We ran DFT (PBE) on Nb and found that its polycrystalline shear modulus G is 27.7 GPa, its isotropic Young's modulus is 78.8 GPa, its ν_iso is 0.423, its elastic tensor component C11 is 246 GPa, its elastic tensor component C12 is 134 GPa and its elastic tensor component C13 is 134 GPa. Experimentally, it has a shear modulus of 37.5 GPa (bcc, polycrystal, 298 K), a Young's modulus of 103.4 GPa (bcc), a Poisson's ratio of 0.397 (bcc, 298 K), a C11 of 245.5 GPa (single crystal, 298 K) and a C12 of 134.5 GPa (bcc). We ran r2SCAN0 on pseudo-hollandite TlCr₅Se₈ and found that its computed smallest valence-to-conduction band separation at the same k-point is 1.88 eV. We ran B3LYP on matlockite-type BiOCl (on the r2SCAN+rVV10 structure) (remark: it relaxed far from the starting structure) and found that its computed VBM–CBM gap is 4.04 eV. In experiments on it, the band gap is 3.22 eV. When β-Ti₃Au in Pm-3n, #223 is calculated with r2SCAN0, the V/N is 16.3 Å^3/atom. In experiments on it, the volume is 16.54 Å³/atom (diffraction). We ran DFT (PBE) on Ba₂InSbSe₅ in Cmc2₁, #36 and found that its enthalpy of formation is -1.20 eV atom⁻¹. We ran r2SCAN+rVV10 on body-centered cubic K and found that its polycrystalline shear modulus G is 1.32 GPa, its isotropic Young's modulus is 3.53 GPa, its ν_iso is 0.336, its elastic tensor component C11 is 4.2 GPa, its elastic tensor component C12 is 3.3 GPa and its elastic tensor component C13 is 3.3 GPa. In experiments on it, the shear modulus is 1.3 GPa (bcc), the Young's modulus is 3.53 GPa (bcc), the Poisson's ratio is 0.35 (bcc, 298 K, annealed), the C11 is 3.7 GPa (bcc, single crystal, 298 K) and the C12 is 3.15 GPa (bcc, single crystal, 295 K, adiabatic). We ran HLE17 on beta-NaFeO2-type ZnGeN₂ (on the r2SCAN structure) and found that its computed VBM–CBM gap is 2.46 eV. When it is measured, the band gap is 3.2 eV (powder, diffuse reflectance at room temperature). When perovskite KCoF3 in Pm-3m is calculated with r2SCAN+D4, the lattice constant a is 4.044 angstrom. In the lab, it shows a = 4.069 Å. When Zn₂MoO₄(TeO₃) in P2₁, #4 is calculated with revPBE, the computed smallest valence-to-conduction band separation at the same k-point is 3.42 eV. When monoclinic Cu2GeS3 in Cc is calculated with revPBE+D3, the enthalpy of formation is -0.30 eV atom⁻¹. Experiment gives Cu2GeS3 (Cc) a formation enthalpy of -226 kJ/mol (298 K, EMF). When YbPO₄ in I4₁/amd, #141 is calculated with SCAN (remark: in its own antiferromagnetic order), the magnetic moment is 0.00 Bohr magnetons per atom. When Ag₂GeS₃ in Cmc2₁, #36 is calculated with DFT (PBE), the V/N is 23.0 Å^3/atom. Experimentally, it has a volume of 22.06 Å³/atom (diffraction). When NiCO₃ in R-3c, #167 is calculated with r2SCAN0, the computed VBM–CBM gap is 7.17 eV. When Li₂In₂SiSe₆ in Cc, #9 is calculated with r2SCAN meta-GGA, the lattice constant a is 12.769 angstrom, the cell length b is 7.459 angstrom, the c is 12.701 angstrom and the β is 109.73 deg. Experiment gives Li2In2SiSe6 (Cc) a = 12.621, b = 7.379, c = 12.58 Å (single crystal, 296 K, single-crystal diffraction, on the paper's own axes). When M-fergusonite SmNbO₄ is calculated with r2SCAN meta-GGA (remark: 4f levels left out), the computed smallest valence-to-conduction band separation at the same k-point is 4.30 eV. Experiment gives it a band gap of 4.95 eV (monoclinic fergusonite, powder, UV-vis diffuse reflectance). We ran HISS on BaLa₂In₂Se₇ in Pbam, #55 (on the r2SCAN+rVV10 structure) and found that its computed smallest valence-to-conduction band separation at the same k-point is 1.86 eV.